Computed values

| crystal | space group | case | method | result | lab value |
|---|---|---|---|---|---|
| Ba₃Al₂In₄ | C2/m, monoclinic | at a pressure of 1.5 GPa | DFT-r2SCAN | distance from aluminum to the furthest atom in its first coordination sphere 3.076 Å; volume strain ε_V -3.928 % | - |
| CrRh₂Te₄ | C2/m, monoclinic | - | HSE12s | largest local magnetic moment (spin contribution) 3.730 Bohr magnetons | - |
| Ca2Hf2ZrO8 | C2/m | - | MACE-MPA-0 (machine-learned potential) | volume per atom 14.5 Å3/atom | - |
| CdBe7S5Se3 | P3m1 | - | DD-r2SCANH | calculated band gap 3.32 eV | - |
| Cr₃Ni | Pm3̄n, cubic | (001)-plane biaxial strain: +0.5% | DFT-r2SCAN | mass density 8.050 g/cm3; average nearest-neighbor distance 2.289 Å; minimum first-shell distance around Ni 2.484 Å; distance from nickel to the furthest atom in its first coordination sphere 2.497 Å; strain component in the direction normal to (001) -0.320 % | - |
| LiNO3 | R-3c | +1.5% uniaxial strain along [1-100] | GW (G0W0@PBE) | calculated band gap 6.76 eV | - |
| PdAs2O6 | P-31m | -0.5% biaxial strain in the (10-10) plane | DFT-r2SCAN | cell parameter along the c axis 4.629 Å; mass density 6.198 g/cm3; average nearest-neighbor distance 1.878 Å; minimum first-shell distance around Pd 2.206 Å; distance from palladium to the furthest atom in its first coordination sphere 2.220 Å; strain component in the direction normal to (101̄0) 0.415 % | unstrained PdAs2O6 (P-31m): a = 4.82, c = 4.665 Å (290 K, X-ray powder diffraction) |
| Mn₄CoNi₁₅ | P4/mmm, tetragonal | - | DFT-PBEsol | volume per atom 10.7 Å3/atom | - |